First-principles data

* ε-FeSi (space group P2₁3, #198), under an applied pressure of 8 GPa: PBE0 (remark: doubtful) calculated direct band gap 1.860 eV [experiment: FeSi (cubic FeSi (B20), P213) at ambient pressure: smallest direct gap 0.07 eV (single crystal, 7 K, spectroscopic ellipsometry)]
* tetragonal AlB₂N₃ (space group I4̄m2, #119), +1% (100) biaxial strain, out-of-plane dimension fixed: PBEsol+D3(BJ) CBM effective mass 0.43 mₑ
* trigonal ZrSi₂N₃ (space group P3̄m1, #164): PBEsol lowest ω_opt(Γ) (< 0 if imaginary) 114.7 cm^-1
* rhombohedral MgGeN₂ (space group R3̄m, #166): PBEsol second-order elastic constant C13 53.87 GPa, second-order elastic constant C33 433.3 GPa, second-order elastic constant C44 131.3 GPa, Poisson's ratio ν_H in the Hill approximation 0.193, longitudinal sound velocity v_l (polycrystalline) 8.560 km/s, polycrystalline shear wave velocity 5.281 km/s